DFT results

| Formula | Space group | experiment | Functional | Remark | Result |
|---|---|---|---|---|---|
| Tm3O3(BO3) | P21/m | - | DFT-PBE | 4f moments left out | net magnetization 0.00 Bohr magnetons per atom |
| ZnCo2O4 | #227 | ZnCo2O4 (Fd-3m): optical gap 2.26 eV (film, optical transmission) | DFT-HSE06 | - | calculated smallest valence-to-conduction band separation at the same k-point 4.04 eV |
| La2ZnCoO6 | #148 | - | r²SCAN+U | - | net magnetization 0.00 Bohr magnetons per atom |
| Cs2AgFeF6 | #225 | - | DFT-HSE06 | - | largest atomic magnetic moment 4.12 μ_B; μ0M 0.00 T; energy of the lowest non-ferromagnetic order relative to the ferromagnetic state -2 meV per magnetic atom |
| NaSbO2(OH)2 | Pnc2 | - | r²SCAN+rVV10 | - | mass density 4.48 g/cm3; E_hull (compound itself excluded from the hull) 12 meV atom⁻¹; E_coh 4.04 eV atom⁻¹ |
| Ta5Os2B4 | #71 | - | DFT-PBE | - | E_f -0.63 eV atom⁻¹ |
| ScFe4P2 | P42/mnm | - | DFT-r2SCAN | - | mass density 6.00 g/cm3; E_hull (compound itself excluded from the hull) 19 meV atom⁻¹; E_coh 4.82 eV atom⁻¹; electronic density of states at the Fermi level N(EF) 0.62 per eV per atom |
| Rb3VO(CO3)(O2)2 | #8 | - | DFT-HSE06 | - | calculated smallest valence-to-conduction band separation at the same k-point 4.23 eV |
| FeGaF6 | #148 | - | DFT-r2SCAN | - | largest atomic magnetic moment 4.05 μ_B; μ0M 0.00 T; energy of the lowest non-ferromagnetic order relative to the ferromagnetic state -7 meV per magnetic atom |
| Cs2CuFeCl6 | #139 | - | r²SCAN+U+rVV10 | - | calculated band gap 0.32 eV |
| AuPS4 | P42/mcm | AuPS4 (P-1): volume 26.50 Å³/atom (diffraction) | DFT-PBE | - | volume 42.0 Å³/atom |
| kyanite (Al2SiO5) | P-1 | band gap 9.4 eV (kyanite, 300 K, normal-incidence specular reflectance), density 3.6 g/cm³ (kyanite, from specific gravity) | r²SCAN0 | - | calculated smallest valence-to-conduction band separation at the same k-point 9.38 eV; mass density 3.74 g/cm3; E_hull (compound itself excluded from the hull) -5 meV atom⁻¹ |
| Mn2TeO6 | P21212 | - | DFT-HSE06 | - | Heyd–Scuseria–Ernzerhof (HSE06) energy gap Eg 1.73 eV |
| Y2CuFeO6 | P21/c | - | r²SCAN+U | - | calculated smallest valence-to-conduction band separation at the same k-point 0.97 eV |
| KFeHfTe4 | Cm | - | DFT-r2SCAN | - | volume 34.0 Å³/atom |
| Cs3PrS3 | #12 | - | DFT-r2SCAN | - | volume 43.0 Å³/atom |
| SrNi2Ge2 | #139 | - | DFT-PBE | - | net magnetization 0.00 Bohr magnetons per atom |
| TlCuHg2Te4 | #121 | - | DFT-r2SCAN | - | E_f -0.18 eV atom⁻¹ |
| α′-NaV2O5 | - | optical gap 0.9 eV (single crystal, 300 K, ellipsometry) | DFT-HSE06 | - | calculated smallest valence-to-conduction band separation at the same k-point 1.56 eV |
| CuNbBr6 | #148 | - | r²SCAN+D4 | - | volume 26.3 Å³/atom |
| A-site ordered spinel LiInCr4O8 | - | - | r²SCAN+U | - | volume 10.7 Å³/atom |
| CsAuF4 | I4/mcm | - | DFT-r2SCAN | - | mass density 5.20 g/cm3; E_hull (compound itself excluded from the hull) 13 meV atom⁻¹; E_coh 3.22 eV atom⁻¹ |
| LiMgNiTeO6 | #1 | - | r²SCAN+U | the magnetic order is undecided | net magnetization 0.10 Bohr magnetons per atom |
| KLaTc2O6 | P63/mmc | - | DFT-r2SCAN | - | largest atomic magnetic moment 1.14 μ_B; μ0M 0.00 T; energy of the lowest non-ferromagnetic order relative to the ferromagnetic state -346 meV per magnetic atom |